Calculated properties

CaIn2 (P63/mmc)
functional: DFT (r2SCAN)
heat of formation: -0.59 eV/atom

YBr3 (P63/mcm)
functional: r²SCAN+rVV10
heat of formation: -2.06 eV/atom
experimental value: YBr3 (R-3): formation enthalpy -845.6 kJ/mol (298 K, solution calorimetry in 4 N HX)

LiZn3 (Imm2)
functional: DFT (r2SCAN)
heat of formation: -0.12 eV/atom

RaAu (P63/mmc)
functional: DFT (r2SCAN)
heat of formation: -0.68 eV/atom

MgOsH8 (I-42m)
functional: DFT (r2SCAN)
heat of formation: -0.03 eV/atom

TiOI (Pmmn)
functional: rev-vdW-DF2
heat of formation: -2.01 eV/atom

LiPdCu6 (P4/mmm)
functional: DFT (r2SCAN)
heat of formation: -0.10 eV/atom

Pb3Pt7Se12 (Cm)
functional: hybrid DFT (HSE06)
heat of formation: -0.51 eV/atom

NdAgPo2 (P212121)
functional: DFT (r2SCAN)
heat of formation: -0.86 eV/atom

B4SeS3 (P3m1)
functional: DFT (r2SCAN)
heat of formation: -0.39 eV/atom

CdI2-type SiS2 (P-3m1)
functional: r²SCAN+rVV10
heat of formation: -0.66 eV/atom
experimental value: SiS2 (Ibam): formation enthalpy -250.6 kJ/mol (298 K)

antifluorite Na2Se (Fm-3m)
functional: hybrid DFT (HSE06)
heat of formation: -1.18 eV/atom
experimental value: formation enthalpy -343 kJ/mol (cubic, 298 K)

SrIr2As2 (I4/mmm)
functional: r²SCAN+rVV10
heat of formation: -0.68 eV/atom

Na2CaRhSi (P4/nmm)
functional: DFT (r2SCAN)
heat of formation: -0.52 eV/atom

Tl2Ba2AgO6 (I4/mmm)
functional: DFT (r2SCAN)
heat of formation: -1.45 eV/atom

Ba2SrNbO5(OH) (P21)
functional: DFT (r2SCAN)
heat of formation: -2.86 eV/atom